1. wurtzite aluminum antimonide in P6<sub>3</sub>mc, ε_[0001] = -0.75%, uniaxial: revPBE+D3(BJ) minimum optical phonon frequency ω<sub>min</sub> at the Γ point (imaginary modes negative) 42.97 cm⁻¹
2. Ruddlesden-Popper strontium orthotitanate in I4/mmm, +2% equibiaxial strain in (110), other strain components zero: DFT (PBE) minimum optical phonon frequency ω<sub>min</sub> at the Γ point (imaginary modes negative) -60.94 cm⁻¹, direction-averaged optical dielectric constant 4.997, n<sub>avg</sub> (long-wavelength limit, mean over directions) 2.236; vs lab value: unstrained Sr2TiO4 (I4/mmm): electronic permittivity 4.5 (powder, infrared reflectivity fit)
3. ordered NaTa<sub>0.5</sub>Nb<sub>0.5</sub>O<sub>3</sub> in R3: SevenNet-0 (machine-learned potential) minimum optical phonon frequency ω<sub>min</sub> at the Γ point (imaginary modes negative) 72.62 cm⁻¹
4. ordered Hf<sub>0.25</sub>Zr<sub>0.75</sub>Si in Pm: MACE-MPA-0 (machine-learned potential) minimum optical phonon frequency ω<sub>min</sub> at the Γ point (imaginary modes negative) 86.25 cm⁻¹
5. Na<sub>4</sub>AgF<sub>3</sub>Br<sub>2</sub> in Immm: DFT (PBEsol) minimum optical phonon frequency ω<sub>min</sub> at the Γ point (imaginary modes negative) -96.89 cm⁻¹, direction-averaged optical dielectric constant 2.822
6. silicon-XII, +2% equibiaxial strain in (0001), other strain components zero: spline MEAM (force field) (remark: doubtful: the cells may differ in a second way, such as a distortion that only some of them made, so their differences needn't come from the stated change) minimum optical phonon frequency ω<sub>min</sub> at the Γ point (imaginary modes negative) 113.2 cm⁻¹
7. HgAgO in F-43m: r2SCAN meta-GGA minimum optical phonon frequency ω<sub>min</sub> at the Γ point (imaginary modes negative) 103.6 cm⁻¹
8. Sr<sub>3</sub>HfZr<sub>2</sub>O<sub>9</sub> in Cmmm: SevenNet-l3i5 (machine-learned potential) minimum optical phonon frequency ω<sub>min</sub> at the Γ point (imaginary modes negative) -107.7 cm⁻¹
9. AlB<sub>5</sub>N<sub>5</sub>P in Cm: PET-OMat-S+D3(BJ) (machine-learned potential) minimum optical phonon frequency ω<sub>min</sub> at the Γ point (imaginary modes negative) 43.48 cm⁻¹
10. InGaNSb in Pmm2: DFT (PBE) minimum optical phonon frequency ω<sub>min</sub> at the Γ point (imaginary modes negative) 77.47 cm⁻¹
11. ordered Sc<sub>0.5</sub>In<sub>0.5</sub>N in Pmm2: MACE-MPA-0 (machine-learned potential) minimum optical phonon frequency ω<sub>min</sub> at the Γ point (imaginary modes negative) 84.02 cm⁻¹
12. ordered GaP<sub>0.75</sub>Sb<sub>0.25</sub> in Amm2: GFN1-xTB (tight binding) minimum optical phonon frequency ω<sub>min</sub> at the Γ point (imaginary modes negative) 36.98 cm⁻¹